DFT results

## Al2S3 in C2/m, -2% biaxial strain in the (001) plane
GLLB-SC results
calculated E_gap: 4.27 eV
expt.: unstrained Al2S3 (P61): band gap = 4.1 eV

## K₂NaInI₄ in P2/m, uniaxial strain ∥ [010]: +0.75%
HSE results
calculated E_gap: 3.48 eV

## SrCa3Te2S2 in Cmmm, +1.5% biaxial strain in the (001) plane, other dimensions held
r2SCANh+SOC results
calculated E_gap: 2.68 eV

## Zn₇Se₄S₂Te in Cm
HSE results
calculated E_gap: 1.90 eV

## ε1-tricopper germanide in Pmmn, ε_biax = -0.75% in the (001) plane
PBEsol+D3(BJ) results
calculated E_gap: 0.00 eV

## Hf₂ZrC₂ in R3̄m
optB88-vdW results
calculated E_gap: 0.00 eV

## wolframite-type gallium orthotantalate, uniaxial strain ∥ [100]: +1%
DD-RSH-CAM results
calculated E_gap: 6.42 eV
expt.: unstrained GaTaO4 (P2/c): band gap = 4.61 eV (powder, diffuse reflectance)

## AlB₄Sb₅ in R3m
HSE results
calculated E_gap: 0.00 eV

## In3BN2P2 in P-4m2, +1.5% biaxial strain in the (001) plane, other dimensions held
PBEsol+D3 results
calculated E_gap: 0.00 eV

## CuAgWS₄ in I222
HSE results
calculated E_gap: 2.29 eV

## AgIn₂AlF₆ in Fm3̄m
DD-RSH-CAM results
calculated E_gap: 5.05 eV

## CuC2N2S2 in C2/m
DFT-LDA results
calculated E_gap: 0.00 eV
expt.: CuC2N2S2 (triclinic chain structure, P-1): band gap = 1.3 eV (powder, diffuse reflectance)